First-principles data

[DD-RSH-CAM with spin-orbit coupling] LiCaAs (#62): calculated excess of the smallest direct bandgap over the fundamental bandgap at the DD-RSH-CAM level = 0.00 eV
[hybrid DFT (HSE06)] Ba2ZrTiS6 (I4/m): calculated direct band gap = 1.24 eV
[self-consistent phonons (a learned potential corrected by r²SCAN, on DFT's structure as the potential relaxed it when warm)] Ca2Sn (#62): vibrational anharmonicity σ at 600 K calculated by SCPH with an r2SCAN-corrected machine-learning force field = 0.29
[the Bethe-Salpeter equation (on r²SCAN's bands)] KAlH4 (#88): BSE-calculated electron–hole binding energy of the lowest-lying spin-singlet exciton = 1.148 eV, energy separation from S1 to the first bright excitonic state = 115 meV, total oscillator strength of the lowest bright exciton = 4.74 per nm³, lowest bright exciton oscillator strength for optimally polarised light = 7.1 per nm³, ΔEST = 489.1 meV
[DFT (r2SCAN)] LiPd3Al6 (#164): V/N = 15.9 A^3/atom
[DFT (LDA)] CoTe2 (#58): magnetic moment = 0.00 μB/atom
[hybrid DFT (HSE06)] NiGeSe (#29): calculated band gap = 0.00 eV
[r²SCAN+rVV10] TlAgSe (#62): V/N = 24.1 A^3/atom [experimental value: volume = 25.11 Å³/atom (diffraction)]
[DFT (r2SCAN)] BaNb4O6 (#123): formation enthalpy = -2.67 eV/atom
[r²SCAN+rVV10] Mn2Ga2S5 (#164): V/N = 19.7 A^3/atom
[DFT (r2SCAN)] HoCoPd6 (#225): V/N = 15.6 A^3/atom
[DFT (r2SCAN)] La8Pt3Au3 (#155): magnetic moment = 0.00 μB/atom